Computed values

weberite-type Gd3TaO7 (space group C222_1), fluorine substitutional on oxygen (site 3 of 5), 1 out of 28 by DFT (PBEsol) => calculated widest gap near the Fermi level 2.949 eV, calculated gap between filled and empty levels 0.000 eV
zincblende zinc polonide, neutral polonium on the zinc site, 32-site supercell by r²SCAN+D3(BJ)-ATM => calculated widest gap near the Fermi level 0.442 eV, calculated gap between filled and empty levels 0.000 eV
Ag4TeO4S (space group P2_13), tin substitutional on silver (3-fold site), 1 out of 16 by DFT (PBEsol) => calculated widest gap near the Fermi level 1.150 eV, calculated gap between filled and empty levels 0.000 eV
paraguanajuatite (bismuth selenide), iodine substitutional on selenium (3-fold site), 1 out of 21 by r²SCAN+D4 => calculated widest gap near the Fermi level 0.719 eV, calculated gap between filled and empty levels 0.000 eV; vs experiment: undoped Bi2Se3 (rhombohedral tetradymite, R-3m): band gap = 0.22 eV (10 K, luminescence)